When SnInCu (I4mm, no. 107) is calculated with rSCAN, the average DOS within approximately ±0.2 eV of the Fermi level is 0.413 states/eV per atom. We ran PBE on PbCdS2 (P3m1) (at 4.5 GPa) and found that its relative change in volume ΔV/V0 is -9.265 %. We ran r²SCAN on IrRu2NbO8 (Imm2, no. 44) (at a pressure of 2.5 GPa) and found that its average DOS within approximately ±0.4 eV of the Fermi level is 0.457 states/eV per atom. We ran r2SCAN+D3(BJ) on InCu2ScO4 (P-3m1, no. 164) and found that its calculated lowest direct bandgap is 1.610 eV. When Sn2NF4Cl (Pmmm) is calculated with PBE, the average DOS within approximately ±0.2 eV of the Fermi level is 0.733 states/eV per atom. We ran PBE0@PBE on ZrHfCaBaO6 (I-4, no. 82) (biaxial ε∥ = +0.5%, (100) plane) and found that its calculated band gap Eg is 6.4 eV. When a 2D sheet of PtS2 is calculated with GFN1-xTB (tight binding), the average two-dimensional elastic modulus E2D is 50.76 N/m. When ZrHfO4 (Pmmn, no. 59) (biaxial ε∥ = +1.6%, (001) plane) is calculated with MACE-MPA-0 (machine-learned potential), the total energy per atom referenced to zero strain is 9.640 meV/atom and the ⟨σ∥⟩ (tension positive) is 8.201 GPa. Measurements on BP (F-43m) find a shear modulus of 136 GPa, a Young's modulus of 362 GPa (polycrystal, nanoindentation), a C11 of 354 GPa (single crystal, picosecond interferometry at room temperature), a C12 of 100 GPa (zincblende, 298 K, Brillouin scattering) and a C44 of 160 GPa (zincblende, 298 K, Brillouin scattering). When zinc-blende BP (F-43m) is calculated with PBEsol, the Hill shear modulus is 163.7 GPa, the modulus of elasticity (Hill average) is 371.2 GPa, the elastic modulus C11 is 345.8 GPa, the elastic modulus C12 is 80.36 GPa and the elastic modulus C44 is 188.4 GPa. When Mn3CaLi2O8 (R-3m, no. 166) is calculated with PBE (remark: doubtful), the hole effective mass (harmonic mean over directions) is 3.209 m_e. When GaAlSb2 (P-4m2) is calculated with PET-OMAD-S (machine-learned potential), the volume per atom is 29 Å3/atom. We ran PBEsol on ZnCdTe2 (R3m, no. 160) and found that its theoretical density is 5.846 g cm⁻³, its average nearest-neighbor distance is 2.670 angstrom, its lattice parameter along the a axis is 4.420 angstrom, its lattice parameter c is 21.80 angstrom and its ⟨d⟩ from the Zn site to its 4 NNs is 2.661 angstrom. We ran MACE-MPA-0 (machine-learned potential) on NiRuCo (P3m1, no. 156) and found that its E_f is 0.2 eV per atom. When Nb5S4 (I4/m, no. 87) is calculated with PET-OMat-S (machine-learned potential) (remark: without LO-TO splitting), the highest Γ-point phonon frequency is 361 cm-1. As measured, Au (Fm-3m) has a volume of 16.88 Å³/atom (293 K, diffraction). When face-centered cubic Au is calculated with PBEsol, the volume per atom is 17 Å3/atom. When SnAgCoMn (F-43m, no. 216) (uniaxial strain ε = -1.6% along [111]) is calculated with LDA, the lattice parameter along the a axis is 6.135 angstrom, the theoretical density is 9.799 g cm⁻³, the average nearest-neighbor distance is 2.598 angstrom, the shortest Mn–X distance (X in the first shell) is 2.566 angstrom, the first-shell Mn bond distance (max.) is 2.687 angstrom and the average transverse strain is 0.555 %.